Computed values

Formula, Space group, Case, Theory, Remark, Result, experimental value
calcium gallate, "Pna21, no. 33", "antisite Ga on the Ca sublattice, at (0.18, 0.49, 0.05), Wyckoff 4a", r²SCAN with HSE06 band edges, -, unpaired electrons (charge +1) 0.00; unpaired electrons (charge 0) 1; unpaired electrons (charge -1) 0.00, -
Ti2VO6 (100) surface, "P42/mnm, no. 136", "top layer 3 O, then Ti2V", r²SCAN+U, -, filled surface states above valence top 0.57 eV; tensile surface stress averaged over directions 0.2 N/m, -
Ti3VSe8, R-3m, -, r²SCAN+rVV10, -, exfoliation energy 19.7 meV/Å²; exfoliation energy 70 meV/atom; exfoliation energy from a better stacking 22.1 meV/Å²; layer states at Fermi level 0.31 per eV per atom; layer work function 5.57 eV, -
ordered GaAs0.875P0.125, "F-43m, no. 216", "antisite As on the Ga sublattice, 16e position (0.13, 0.13, 0.13), grown under conditions most conducive to this defect", r²SCAN with HSE06 band edges, further charges may be stable, formation energy with Fermi level in mid gap 1.48 eV, -
alpha-quartz SiO2, P3221, C on Si's site next to S on O's site, PBE0, C_Si–S_O can rearrange into a lower defect, binding energy (positive if they attract) (C_Si(0) + S_O(+1) → C_Si–S_O(+1)) 1.37 eV; binding energy (positive if they attract) (C_Si(0) + S_O(0) → C_Si–S_O(0)) 0.91 eV, -
half-Heusler TiPtGe, "F-43m, no. 216", vacant Ti site, r²SCAN with HSE06 band edges, -, transition level above valence band (+1/0) 0.42 eV; transition level below conduction band (+1/0) 1.20 eV; transition level above valence band (0/-1) 0.50 eV; transition level below conduction band (0/-1) 1.13 eV; transition level above valence band (-1/-2) 0.59 eV; transition level below conduction band (-1/-2) 1.03 eV, -
VIrGe (311) surface, "F-43m, no. 216", "top layer a half layer of Ir, then Ge", r2SCAN meta-GGA, -, work function 4.25 eV, -
Rh2Te2IBr, "Cm, no. 8", -, r²SCAN+rVV10, -, layer step in vacuum level 0.30 eV; layer thickness between outermost nuclei 3.06 Å; layer spacing in the crystal 6.09 Å; shortest contact between layers 3.78 Å, -
SrAl2Se4, "Cccm, no. 66", Si at the Al position, r²SCAN+rVV10 with HSE06 band edges, further charges may be stable, emission width at 300 K (hole capture at charge 0) 0.48 eV, -
BaZn2Si2O7, Cmcm, -, r2SCAN meta-GGA, -, volume 14.0 Å³ per atom, BaZn2Si2O7 (Cmc21): volume 13.93 Å³/atom (diffraction)
Ba2BiInS5, "Cmc21, no. 36", "Sn at the Bi position, in the growth limit that most favours this defect", r²SCAN+rVV10 with HSE06 band edges, further charges may be stable, formation energy with Fermi level at valence band top (charge +1) -0.91 eV; formation energy with Fermi level at valence band top (charge 0) 0.49 eV; formation energy with Fermi level at valence band top (charge -1) 1.77 eV, -
Sr2MgGe2O7 melilite (100) surface, -, "top layer O, then Sr", r2SCAN meta-GGA, -, outer atoms move out from slab middle (O) -0.28 Å, -